PET-OMat-S (machine-learned potential) gives a Ru substitutional on Fe (Ru_Fe) in Fe₂PtNiN (P4/mmm) (on 1 of 12 sublattice sites) an energy of substitution of 1.13 eV.
HISS+SOC gives a (001) film of TiPt4 (about 14 Å thick (on the ordered crystal's own axes), with Ir for the outermost Pt) a computed Eg of 0.00 eV.
PET-MAD-S 1.6 (machine-learned potential) gives an In substitutional on Pt (In_Pt) in L12 Pt₃Al (on 1 of 24 sublattice sites) an energy of substitution of -0.08 eV.
r2SCAN+SOC gives Pd₅Te(100) (Cmmm) (8.1 Å thick) a N(E) within ~0.2 eV of EF of 0.823 states/eV per atom.
r²SCAN predicts that neutral H at an interstitial site (Hᵢ) in LaGaSe₂ (Pmn2₁) (supercell size: 32 atoms, reference: pure elements) has an E_f of 0.99 eV.
MVS gives MgScZr₂(110) (P4mm) (11.1 Å thick) a WF of 3.52 eV.
WC gives MgYNiCu (F4̄3m) (remark: doubtful: it includes the strain energy of another functional's geometry) a ΔEf of -0.23 eV/atom.
MACE-MPA-0 (machine-learned potential) predicts that MnFe₄ (Fmmm) has a V/N of 11.5 Å^3/atom.
PBEsol gives In₂Ga₃As₃Sb₂ (Cm) a computed electronic gap between occupied and empty levels of 0.000 eV.
v2-sregTM gives a sheet of TiSn2S6 (P-31m) (1 layer) an E_vac − E_VBM of 6.91 eV.
r²SCAN gives a Pb substitutional on Ga (Pb_Ga) (next to 2 As and 2 Se) in AgGa₃As₂Se₂ (P4̄m2) (on 1 of 12 sublattice sites) a computed electronic gap between occupied and empty levels of 0.000 eV.
PET-OMat-S (machine-learned potential) predicts that NbNi (P4/mmm) has a Hill shear modulus of 52.33 GPa, a polycrystalline Young's modulus (Hill) of 143.0 GPa, a C11 of 310.9 GPa, a C12 of 103.9 GPa, a C13 of 124.3 GPa and a C33 of 277.4 GPa. Experiment gives NbNi (amorphous) a Young's modulus of 130 GPa.
rev-vdW-DF2 predicts that an I substitutional on Te (I_Te) (site 2 of 3) in Pt₄S₂Se₃Te₃ (Pm) (x_I = 16.7%) has a N(E) within ~0.4 eV of EF of 0.335 states/eV per atom.
r²SCAN predicts that a Rh substitutional on Ir (Rh_Ir) in LaIrO₄ (P2₁/c) (on 1 of 4 sublattice sites) (remark: doubtful: differences from other cells or methods may come from unequal k-meshes, smearings or other settings) has a highest spin moment of any atom of 1.002 Bohr magnetons.
HSE06+D3 predicts that Y substituting for Sb in tetradymite-type Sb2SeTe2 (R-3m) (1 in 14) (remark: doubtful) has a computed largest spacing between adjacent energy levels near the Fermi level of 0.753 eV and a computed electronic gap between occupied and empty levels of 0.753 eV. Experiment gives undoped Sb2SeTe2 (R-3m) a band gap of 0.34 eV (296 K, optical transmission).
HSE12s gives a Ni substitutional on Au (Ni_Au) in MgYAu₂ (Fm3̄m) (on 1 of 16 sublattice sites) a N(E) within ~0.4 eV of EF of 0.484 states/eV per atom.
EAM (force field) gives Ta₃Mo₅ (I4mm) a V/N of 16.4 Å^3/atom.
r²SCAN predicts that Mg₂PdSn₂(001) (I4₁/amd) (19.6 Å thick) has a WF of 4.03 eV.
AM05 predicts that an Au substitutional on Ru (Au_Ru) in pyrite-type RuO₂ (on 1 of 16 sublattice sites) (remark: doubtful: it includes the strain energy of another functional's geometry) has an energy of substitution of 3.29 eV.
HSEsol predicts that SrFeB(100) (P4/nmm) (7.4 Å thick) has a computed Eg of 0.00 eV.
HSEsol gives ZrSe (P4/nmm) a computed Eg of 0.00 eV.
PBEsol gives a (001) slab of Ca₄LaSe₅ (approximately 15 Å thick, {100} in cubic notation, with strontium replacing the outermost calcium) a N(E) within ~0.2 eV of EF of 0.162 states/eV per atom.
PET-OMAD-S+D3(BJ) (machine-learned potential) gives Bi7SbS12 (Pm) a B0 of 50 GPa.
HSE06 gives the (110) surface of Ag2GeS2Se (Cmc21) (12.0 Å film) a computed Eg^dir of 2.086 eV.
PBEsol gives the (101) surface of ScTi2Fe3 (P4/mmm) (11.2 Å film) a magnetic moment of 0.20 μ_B/atom.
r2SCAN+SOC gives Np(100) (P4/nmm) (6.8 Å thick) a N(E) within ~0.2 eV of EF of 2.863 states/eV per atom.
HSE06 gives KMgZn₃Bi₃ (R3m) (remark: doubtful: it includes the strain energy of another functional's geometry) an energy of mixing ΔE_mix (reference states: KMg₄Bi₃ and KZn₄Bi₃, both in space group R3̄m) of -13.45 meV atom⁻¹.
r2SCAN-L predicts that a Cr substitutional on Mn (Cr_Mn) in MnFe₂Si (Fm3̄m) (on 1 of 8 sublattice sites) has a N(E) within ~0.4 eV of EF of 0.774 states/eV per atom, a spin polarization ratio near the Fermi energy of 88.50 %, a total spin magnetic moment of the cell of 23 Bohr magnetons and a highest spin moment of any atom of 2.512 Bohr magnetons.
TASK gives MgTl₂SiSe₄ (I4̄2m) a hole eff. mass (directional harmonic avg.) of 0.703 m0.
r2SCAN+SOC predicts that a Zn substitutional on Ga (Zn_Ga) (next to 1 Fe and 10 Ga) in MnFeGa₁₂ (Amm2) (on 1 of 24 sublattice sites) (remark: doubtful: the cells may differ in a second way, such as a distortion that only some of them made, so their differences needn't come from the stated change) has a N(E) within ~0.4 eV of EF of 0.299 states/eV per atom.
GAM predicts that Fe₃B₄(010) (Immm) (5.9 Å thick) has a magnetic moment of 0.68 μ_B/atom.
HSE06 predicts that a neutral Zr-site vacancy (V_Zr) (site 1 of 3) in HfZr₃WC₅ (R3m) (30 atoms per supercell) has a N(E) within ~0.4 eV of EF of 0.319 states/eV per atom.